First-principles data

In experiments on KInSe2 (C2/c), the band gap is 2.71 eV (film, UV/visible spectroscopy). With CAM-B3LYP, we obtain for KInSe2 [C2/c] (r2SCAN+rVV10 optimized structure) a calculated direct gap Eg^dir of 5.04 eV.
As measured, CrO2 (P42/mnm) has a = 4.41 Å. With r2SCANh, we obtain for rutile CrO2 [P42/mnm] a cell length a of 4.382 angstrom and a c lattice constant of 2.916 angstrom.
Measurements on Ce15B8N25 (R-3c) find a = 14.5, c = 21.155 Å (diffraction). With BLYP, we obtain for Ce15B8N25 [R-3c] a cell length a of 14.450 angstrom and a c lattice constant of 21.220 angstrom.
Experiment gives Rb2SnBr6 (Fm-3m) a = 10.58 Å (K2PtCl6 type). Calculations on vacancy-ordered double perovskite Rb2SnBr6 with AM05 yield a cell length a of 10.925 angstrom.
With vdW-DF-cx, we obtain for B19 TiPt [Pmma] a Ti spin moment of 0.00 μB.
Calculations on InTe [Fm-3m] with rev-vdW-DF2 (remark: the same as without the splitting, since it is a metal in rev-vdW-DF2) yield a highest zone-centre mode frequency (LO/TO splitting included) of 85.0 1/cm.
Calculations on L12 Zr3Al with r2SCAN meta-GGA yield a ΔHf of -0.31 eV/atom.
With r2SCAN+D4, we obtain for K3YF6 [P21/c] a calculated E_gap of 7.45 eV.
In experiments on TaC (Fm-3m), the volume is 11.04 Å³/atom (diffraction). Calculations on rock-salt TaC [Fm-3m] with LAK yield a volume of 11.3 Å³/atom.
Measurements on Nb (Im-3m) find a volume of 17.98 Å³/atom (diffraction). Calculations on Nb with MS2 yield a volume of 17.8 Å³/atom.
Calculations on monoclinic NdPO4 with r2SCAN+D4 yield a c33 of 212 GPa, a c44 of 58.7 GPa and a c66 of 55.5 GPa.
Experimentally, Cs2HgCl4 (Pnma) has a = 9.814, b = 7.602, c = 13.42 Å (295 K, diffraction, on the paper's own axes). With LAK, we obtain for Cs2HgCl4 [Pnma] a cell length a of 9.964 angstrom, a lattice constant b of 7.511 angstrom and a c lattice constant of 13.394 angstrom.
Calculations on UB4 [P4/mbm] with optB88-vdW yield a U spin moment of 0.00 μB.
In the lab, YbS (Fm-3m) shows a zone-centre LO phonon of 276 cm⁻¹ (77 K, IR). Calculations on rock-salt YbS with DFT (PBE) (remark: the same as its TO mode, since it is a metal in this method) yield a Γ-point LO phonon wavenumber of 215 1/cm.
With DFT (PBE), we obtain for half-Heusler ErPdBi a ΔHf of -0.93 eV/atom.
Calculations on stannite-type Cu2CoSnS4 with r2SCAN+rVV10 yield a calculated direct gap Eg^dir of 0.75 eV.